Benchmark for USbAs (P4/nmm)

Lattice constant c
- calculated, DFT-PBEsol: 8.201 Å
- experiment: 8.463 Å (diffraction)

Volume
- calculated, mBEEF: 22.9 Å³/atom
- calculated, r2SCAN+rVV10: 24.45 Å³/atom
- calculated, PET-OMat-S (machine-learned potential): 24.21 Å³/atom
- calculated, DFT (r2SCAN): 24.85 Å³/atom
- calculated, DFT-PBEsol: 23.03 Å³/atom
- calculated, DFT-PBE: 23.99 Å³/atom
- experiment: 24.32 Å³/atom (diffraction)

Density
- calculated, r2SCAN+rVV10: 9.83 g/cm³
- calculated, DFT-PBE: 10.03 g/cm³
- calculated, DFT (r2SCAN): 9.68 g/cm³
- calculated, DFT-PBEsol: 10.45 g/cm³
- experiment: 9.9 g/cm³ (Cu2Sb type, X-ray density, X-ray diffraction)

Lattice constant a
- calculated, DFT-PBEsol: 4.083 Å
- experiment: 4.152 Å (Cu2Sb type, X-ray diffraction)